monoclinic Pt$_{2}$Pd$_{2}$GeSi$_{3}$ in #6, -1.5% uniaxial strain along [001]; PET-MAD-S 1.6 (machine-learned potential); volume per atom: 15.2 Å3/atom
orthorhombic Pd$_{3}$Cu$_{3}$Si$_{2}$ (palladium copper silicide) in #47; GGA-PBEsol; volume per atom: 12.8 Å3/atom
rhombohedral Sn$_{3}$ZnO$_{4}$ (tin zinc oxide) in #160, at 2 GPa; DFT-LDA; volume per atom: 15.5 Å3/atom
SnGe3 in P3m1; DFT-LDA; volume per atom: 24.5 Å3/atom
orthorhombic Ti$_{3}$VSi$_{4}$ (titanium vanadium silicide) in #47, -1.5% biaxial strain in the (010) plane; GGA-PBE; volume per atom: 14.0 Å3/atom
alpha-cristobalite SiO$_{2}$; MACE-MPA-0 (machine-learned potential); volume per atom: 15.5 Å3/atom [observed: volume 14.36 Å³/atom (301 K, diffraction)]
RuNiGe2 in P4/mmm, +1.5% biaxial strain in the (001) plane; SevenNet-0 (machine-learned potential); volume per atom: 14.0 Å3/atom
tetragonal perovskite KNbO$_{3}$, -2.4% biaxial strain in the (001) plane; PBE+D3(BJ) (remark: doubtful: it relaxed to a cell whose proportions differ from the given one's by over 8%); volume per atom: 13.0 Å3/atom [observed: unstrained KNbO3 (P4mm): volume 12.98 Å³/atom (diffraction)]
rhombohedral TiSi$_{4}$C$_{5}$ in #160; SevenNet-l3i5+D3(BJ) (machine-learned potential); volume per atom: 10.7 Å3/atom
Pb3ZrTi2O9 in Cmm2; SevenNet-0 (machine-learned potential); volume per atom: 14.2 Å3/atom
cubic Ca$_{3}$PCl$_{3}$ in #221; revTPSS; volume per atom: 26.3 Å3/atom [observed: volume 26.22 Å³/atom (diffraction)]
hexagonal ordered Ta$_{0.5}$Nb$_{0.5}$C in #187; GGA-PBE; volume per atom: 13.2 Å3/atom
orthorhombic InAuO (indium gold oxide) in #67, -1% biaxial strain in the (100) plane; PET-MAD-S 1.6 (machine-learned potential); volume per atom: 20.0 Å3/atom
Ta2Nb2WSi5 in R-3m; PET-OMat-S (machine-learned potential); volume per atom: 16.9 Å3/atom
α-HFeO$_{2}$, -0.75% biaxial strain in the (001) plane; CHGNet 0.3.0 (machine-learned potential) (remark: not the ground state); volume per atom: 8.9 Å3/atom [observed: unstrained HFeO2 (Pnma): volume 8.55 Å³/atom (298 K, diffraction)]
In2GaAlP4 in R3m, at 3 GPa; DFT-LDA; volume per atom: 21.5 Å3/atom
wurtzite AlSb in P63mc; DFT-LDA; volume per atom: 28.4 Å3/atom [observed: AlSb (F-43m): volume 28.86 Å³/atom (diffraction)]
Heusler Ni2MnGe in Fm-3m, at 3 GPa; PET-OMat-S (machine-learned potential); volume per atom: 11.9 Å3/atom
hexagonal ReSTe in #187, at 6 GPa; PBE+D3(BJ); volume per atom: 18.3 Å3/atom [observed: ReSTe (F-43m) at ambient pressure: volume 21.19 Å³/atom (diffraction)]
tetragonal CuI (copper iodide) in #129, +2% uniaxial strain along [110]; DFT-LDA; volume per atom: 24.5 Å3/atom [observed: unstrained CuI (F-43m): volume 29.08 Å³/atom (diffraction)]
monoclinic GaB$_{5}$N$_{3}$Sb$_{3}$ in #5, at 1.5 GPa; PBE+D3(BJ); volume per atom: 17.3 Å3/atom
vacancy-ordered double perovskite Cs$_{2}$WCl$_{6}$; GGA-PBE; volume per atom: 32.6 Å3/atom [observed: volume 29.87 Å³/atom (293 K, diffraction)]
B2 NiAl in #221, -2% biaxial strain in the (110) plane; EAM (force field); volume per atom: 11.1 Å3/atom [observed: unstrained NiAl (Pm-3m): volume 11.96 Å³/atom (diffraction)]
zinc-blende MgTe, at 3 GPa; r²SCAN; volume per atom: 31.5 Å3/atom [observed: MgTe (P63mc) at ambient pressure: volume 33.00 Å³/atom (diffraction)]